DFT results

| formula | space group | system | theory | remark | result | lab value |
|---|---|---|---|---|---|---|
| tetragonal Pb$_{4}$CdS$_{5}$ | I4/m, tetragonal | - | r2SCAN | - | m$_{e}$* 0.23 m0 | - |
| orthorhombic Hf$_{2}$ZrPt$_{3}$Al$_{3}$ | Amm2, orthorhombic | - | r2SCAN | - | formation energy per atom -1.14 eV per atom | - |
| trigonal Hf$_{2}$SnS$_{2}$Se$_{4}$ | P3m1, trigonal | point defect As$_\text{Se}$ (site 2 of 4), 1/16 substitution | rVV10 | doubtful: the moment doesn't fit the electron count, so bands are partly filled on this k-mesh | net spin magnetic moment per cell 0.555 Bohr magnetons; maximum local spin moment 0.098 Bohr magnetons | - |
| cubic Ti$_{3}$Zn$_{3}$N | Fd-3m, cubic | point defect P$_\text{N}$, 1/4 substitution | r²SCAN+D3(BJ) | - | substitution energy E$_{sub}$ 2.15 eV | - |
| tetragonal Ag$_{15}$In$_{4}$Sn | P4/mmm, tetragonal | neutral point defect V$_\text{In}$ (site 2 of 2), pure-element reservoirs, 40-atom supercell | PET-OMat-S (machine-learned potential) | - | ΔE$_{f}$ 0.73 eV | - |
| monoclinic Nb$_{3}$MoAs$_{6}$ | Cm, monoclinic | - | PBEsol | - | formation energy per atom -0.45 eV per atom | - |
| hexagonal RhCo$_{7}$ | P-6m2, hexagonal | point defect Ni$_\text{Co}$ (site 2 of 3), 1/21 substitution | SOGGA | - | near-Fermi-level density of states (DOS, window half-width ≈ 0.4 eV) 1.086 states/eV per atom; spin polarization near E$_{F}$ -32.48 %; net spin magnetic moment per cell 35.06 Bohr magnetons; maximum local spin moment 1.712 Bohr magnetons | - |
| monoclinic TiVS$_{3}$ | P2$_{1}$/m, monoclinic | (100) face, 11.4 Å thick | BEEF-vdW | - | magnetic moment 0.22 μB per atom | - |
| CrB | - | (100) film, around 9 Å in thickness | PBEsol | - | near-Fermi-level density of states (DOS, window half-width ≈ 0.2 eV) 0.800 states/eV per atom | - |
| tetragonal YFeB | P4/nmm, tetragonal | (100) face, 5.3 Å thick | PBEsol | - | average nearest-neighbor distance 2.186 Å; film thickness (nucleus to nucleus) 3.567 Å; smallest interatomic separation 1.899 Å | - |
| trigonal Pb$_{5}$Ge$_{3}$O$_{11}$ | P3, trigonal | point defect Bi$_\text{Pb}$ (site 7 of 9), 1/15 substitution | r2SCAN | - | substitution energy E$_{sub}$ 1.96 eV | - |
| trigonal InSiTe$_{3}$ | P-31m, trigonal | point defect Mg$_\text{In}$, dopant: Mg, 16.7% | r²SCAN+D3(BJ) | - | a 7.044 Å; lattice constant c 7.198 Å; ⟨d$_{NN}$⟩ (dopant site, 6-fold coordination) 2.985 Å; lattice volume change on a per-atom basis -1.115 % | - |
| trigonal NiAgBi$_{2}$ | P-3m1, trigonal | - | PET-OMat-S (machine-learned potential) | - | K$_{0}$ 64 GPa | - |
| hexagonal La$_{2}$RhAs$_{2}$ | P6$_{3}$/mmc, hexagonal | (11-20) face, 6.4 Å thick | PET-MAD-S 1.6 (machine-learned potential) | - | E$_{surf}$ 1.17 J m-2 | - |
| monoclinic NaBiW$_{2}$O$_{8}$ | C2/m, monoclinic | - | PBEsol | - | calculated E$_{gap}$ 2.88 eV | NaBiW2O8 (alloy, I41/a): band gap 3.5 eV (300 K, optical transmission) |
| orthorhombic BeZnSe$_{2}$ | Pna2$_{1}$, orthorhombic | point defect Bi$_\text{Se}$ (site 1 of 2), 1/16 substitution | HSE06 | - | calculated maximum bandgap in the neighbourhood of the Fermi energy 1.795 eV; calculated highest occupied to lowest unoccupied eigenvalue gap 0.710 eV; net spin magnetic moment per cell 1 Bohr magnetons; maximum local spin moment 0.189 Bohr magnetons | - |
| orthorhombic In$_{3}$AlP$_{2}$Sb$_{2}$ | Cmm2, orthorhombic | - | r2SCAN | - | a 8.611 Å; cell parameter along the b axis 8.687 Å; lattice constant c 6.138 Å | - |
| hexagonal FePd$_{3}$ | P6$_{3}$/mmc, hexagonal | point defect Ru$_\text{Fe}$, 1/6 substitution | PET-OMat-S (machine-learned potential) | - | substitution energy E$_{sub}$ 1.26 eV | - |
| Ti5GeSb2 | I4/mcm | (101) surface, 6.9 Å film | PBEsol | - | E$_{surf}$ 1.72 J m-2 | - |
| rhombohedral Ga$_{5}$N$_{2}$As$_{2}$Sb | R3m, rhombohedral | point defect Si$_\text{As}$ (site 1 of 2), 1/8 substitution | PBEsol | doubtful: the moment doesn't fit the electron count, so bands are partly filled on this k-mesh | calculated highest occupied to lowest unoccupied eigenvalue gap 0.000 eV | - |
| tetragonal K$_{2}$Sc$_{2}$As$_{2}$O | I4/mmm, tetragonal | neutral point defect V$_\text{O}$, pure-element reservoirs, 35-atom supercell | LDA | doubtful: it includes the strain energy of another functional's geometry | ΔE$_{f}$ 6.60 eV | - |
| orthorhombic Ir$_{2}$Ni$_{5}$Ga | Fmmm, orthorhombic | point defect Zn$_\text{Ga}$, 1/4 substitution | PBEsol | - | substitution energy E$_{sub}$ 0.58 eV | - |
| rhombohedral ScZrP$_{2}$ | R-3m, rhombohedral | (11-20) face, 9.2 Å thick | PET-OMAD-S (machine-learned potential) | - | E$_{surf}$ 1.73 J m-2 | - |
| LaAlO | P4/nmm | - | N12 | - | near-Fermi-level density of states (DOS, window half-width ≈ 0.4 eV) 0.469 states/eV per atom | - |